DFT results

## InBi₂SbSe₆ (R3m, No. 160)
LDA results
volume: 27 A^3/atom

## LiBaP (P-62m)
PBEsol results
c13: 30.41 GPa
c33: 80.88 GPa
c44: 31.20 GPa

## fluorite-type TbH₂, biaxial ε∥ = -2.25%, (111) plane
PBEsol results
remark: not the ground state
volume: 11 A^3/atom
measured: unstrained TbH2 (Fm-3m): volume = 12.03 Å³/atom (diffraction)

## Sn₂PbMgO₆ (P4/mmm, No. 123)
PBEsol results
remark: doubtful
orientationally averaged effective hole mass (harmonic average): 1.592 m0